With GGA-PBE, we obtain for ZnMgSi2O6 (R3, rhombohedral) a static k value of 12.1.
With GGA-PBEsol, we obtain for Mo3TiC2Si2 (P3m1, trigonal) a unit cell dimension a of 3.072 Å and a unit cell dimension c of 12.28 Å.
With GGA-PBE, we obtain for the (001) NiPdSi2 surface (P2_1/m, monoclinic) (5.8 Å film) a work function φ of 4.56 eV.
With PET-OMAD-S (machine-learned potential), we obtain for Ga2AlInPAs3 (Pm, monoclinic) a cell volume per atom of 23.3 Å^3/atom.
Calculations on PdSeS (P2_13, cubic) with SevenNet-0 (machine-learned potential) yield an E_f of -0.24 eV/atom.
Calculations on vanadium replacing tantalum in TaTiZrN3 (P3m1, trigonal) (1 in 4) with LDA yield a density of states N(E) averaged over approximately EF ± 0.4 eV of 0.414 states/eV per atom, a net spin magnetisation per cell of 0.002 Bohr magnetons and a maximum local spin moment of 0.001 Bohr magnetons.
Calculations on a 2D sheet of 2H-CdI2 (2 layers) with LDA yield a calculated band gap of 2.17 eV. In the lab, CdI2 (P-3m1) shows a band gap of 3.48 eV (an indirect gap, at 77 K, by optical absorption, on a single crystal).
Calculations on the (110) Mo2W surface (I4/mmm, tetragonal) (11.1 Å film) with optB88-vdW yield a calculated band gap of 0.00 eV.
With MACE-MPA-0 (machine-learned potential), we obtain for Bi5SnNa2 (I4/mmm, tetragonal) a cell volume per atom of 30.1 Å^3/atom.
Calculations on germanium replacing bismuth (GeBi) (next to 1 Se and 5 Te) in BiSbSeTe2 (P1, triclinic) (1 in 6) with r²SCAN yield a calculated E_LUMO − E_HOMO of 0.000 eV.
With LDA (VWN), we obtain for a 2D sheet of α-SnO (P4/nmm, tetragonal) (1 layer) a calculated band gap of 2.94 eV. As measured, SnO (P4/nmm) has an optical gap of 4.2 eV (nanostructure, 1 layer, electron energy-loss onset).
Calculations on the (100) Cr2WNbN2 surface (P4/nmm, tetragonal) (6.0 Å film) with SevenNet-l3i5 (machine-learned potential) yield an E_surf of 2.52 J/m².
With GGA-PBEsol, we obtain for a 2D sheet of VHfO4 a calculated band gap of 0.00 eV.
Calculations on the (001) surface of rock-salt YN (Fm-3m) (12.3 Å film) with GGA-PBE yield an average nearest-neighbor distance of 2.376 Å, a slab thickness between the outermost nuclei of 9.679 Å and a shortest interatomic distance of 2.347 Å.
With SevenNet-0 (machine-learned potential), we obtain for Fe substituting for Mn in MnSe (R-3m) (1 in 14) a substitutional energy of 1.34 eV.
Calculations on the (110) chalcopyrite-type LiPN2 surface (4.8 Å film) with GGA-PBE yield an E_surf of 1.80 J/m².
With LDA, we obtain for SbGaSe2Te (Cm, monoclinic) a density of states N(E) averaged over approximately EF ± 0.2 eV of 0.137 states/eV per atom.
With MEAM (force field), we obtain for Co3Pd2 (I4/mmm) a shear modulus (VRH average) of 138.5 GPa, an aggregate Young's modulus Y (VRH) of 352.4 GPa, a second-order elastic constant C11 of 421.5 GPa, a second-order elastic constant C12 of 185.0 GPa, a second-order elastic constant C13 of 151.7 GPa and a second-order elastic constant C33 of 504.5 GPa.
With rev-vdW-DF2, we obtain for MgZnI4 (P2/m) a crystal density of 4.998 g/cc, an average nearest-neighbor distance of 2.881 Å, an avg. distance from Mg to its 6 NNs of 2.913 Å and an avg. distance from Zn to its 6 NNs of 2.872 Å.
Calculations on SnPbCl4 (Pmn2_1, orthorhombic) with GGA-PBE yield a unit cell dimension a of 4.463 Å, a b lattice parameter of 7.929 Å, a crystal density of 4.502 g/cc, an average nearest-neighbor distance of 2.765 Å and an avg. distance from Sn to its 7 NNs of 3.026 Å.
With PET-OMat-S (machine-learned potential), we obtain for the (010) CrTiO4 surface (Cmmm, orthorhombic) (6.5 Å film) an E_surf of 0.41 J/m².
With r²SCAN, we obtain for Mo3VN4 (P-3m1, trigonal) a density of states N(E) averaged over approximately EF ± 0.4 eV of 0.413 states/eV per atom.
Calculations on the (001) Ni2CoSi6 surface (Immm, orthorhombic) (17.1 Å film) with GGA-PBE yield an E_surf of 1.29 J/m².
Calculations on ordered Cd0.5Zn0.5Te (P3m1, trigonal) with GGA-PBE yield a calculated band gap of 0.74 eV.
With GGA-PBEsol, we obtain for the (100) Al6P3As2Sb surface (C2, monoclinic) (6.0 Å film) an E_surf of 0.90 J/m².
With GGA-PBE, we obtain for the (001) FeNi surface (P2/m, monoclinic) (14.4 Å film) a work function φ of 4.85 eV.
Calculations on GaBAsSb (R3m) with PBE+D3(BJ) yield a conduction-band effective mass of 0.30 m0.
Calculations on Ni2FeOsB4 (Pm, monoclinic) with GGA-PBE yield a crystal density of 9.885 g/cc, an average nearest-neighbor distance of 1.992 Å, a unit cell dimension a of 4.010 Å, a b lattice parameter of 3.082 Å, a unit cell dimension c of 5.528 Å and a β (conventional cell) of 91.18 degrees.
Calculations on CSiO4 (I4_1md, tetragonal) with HSE06@PBE yield a calculated largest Eg near the Fermi energy of 7.098 eV and a calculated E_LUMO − E_HOMO of 7.098 eV.
Calculations on InTi4C2Sb (P-6m2, hexagonal) with optB88-vdW yield a density of states N(E) averaged over approximately EF ± 0.4 eV of 0.538 states/eV per atom.
Calculations on the (010) surface of Si2GeN4 (P21/m) (5.9 Å film) with GGA-PBE yield a calculated direct gap Eg,dir of 1.700 eV.
With RPBE, we obtain for the (11-20) MgGeN2 surface (P3m1, trigonal) (9.6 Å film) an electron affinity of 3.59 eV.